With DFT-PBEsol, we obtain for the (110) surface of CsCl-type TmCd in Pm-3m (5.2 Å film) an E$_{surf}$ of 0.9 J m-2.
With rMS-RPBEl, we obtain for TaNbPd intermetallic in P4/nmm, no. 129 a density of states N(E) averaged over approximately E$_{F}$ ± 0.4 eV of 0.766 states/eV per atom.
Measurements on Mn2V2O7 (alpha, triclinic, P-1) find an ordered moment of 5.19 μB (single crystal, for Mn, 4 K, single-crystal neutron diffraction refinement). Calculations on Mn2V2O7 in P-1 with DFT-r2SCAN yield a max. atomic spin moment m$_{s}$ of 4.161 μB.
In the lab, SnO2 (tetragonal, P42/mnm) shows a formation enthalpy of -577.63 kJ/mol (298 K). With DFT-HSE06, we obtain for SnO2 in Fd-3m a formation energy of -1.5 eV/atom.
Calculations on Ge substituting for Ga in Ba2Pt3Ga in Pmm2 (1 in 4) with PET-OMat-S (machine-learned potential) yield a substitution energy of 0.0 eV.
With DFT-PBEsol, we obtain for HfTiMoCo intermetallic in F$\bar{4}$3m, no. 216 an elastic stiffness constant C$_{44}$ of 62.53 GPa, a Poisson's ratio (Voigt–Reuss–Hill average) of 0.311, a longitudinal sound velocity v$_{l}$ (polycrystalline) of 5.190 km/s, an aggregate shear-wave velocity V$_{S}$ of 2.716 km/s and a θ$_{D}$ from the mean sound velocity of 366.3 K.
With DFT-PBEsol, we obtain for the (110) surface of Ge$_{5}$Te$_{6}$ in C2/m, no. 12 (5.8-Å-thick slab) (remark: doubtful: the cells may differ in a second way, such as a distortion that only some of them made, so their differences needn't come from the stated change) a density of states N(E) averaged over approximately E$_{F}$ ± 0.2 eV of 0.498 states/eV per atom.
With DFT-HSE06, we obtain for CaY2O4 in Fd-3m a formation energy of -3.5 eV/atom.
With vdW-DF2, we obtain for TiPt$_{6}$In intermetallic in P4/mmm, no. 123 a density of states N(E) averaged over approximately E$_{F}$ ± 0.4 eV of 0.512 states/eV per atom.
Calculations on cesium cadmium titanium oxide (Cs$_{2}$CdTiO$_{4}$) in I$\bar{4}$, no. 82 with DFT-r2SCAN yield an energy at which optical absorption first reaches 10 per micrometre of 4.649 eV, an optical reflectivity at a wavelength of 589 nm of 10.01 %, a n at 589 nm of 1.926, an imaginary part of the refractive index at 589 nm of 0.000, a n at 193 nm of 2.146 and an imaginary part of the refractive index at 193 nm of 0.891.
With DFT-HSE06, we obtain for the (110) surface of MgNb$_{2}$Rh$_{3}$ intermetallic in P4/mmm, no. 123 (8.3-Å-thick slab) a density of states N(E) averaged over approximately E$_{F}$ ± 0.2 eV of 0.551 states/eV per atom.
When bulk Hf3N4 (I-43d) is measured, the band gap is 1.8 eV (at an unstated temperature, by x-ray absorption and emission). With DFT-HSE06, we obtain for the (001) surface of Hf3N4 in C2/m (10.8 Å film) a calculated smallest valence-to-conduction band gap at the same k-point of 2.999 eV.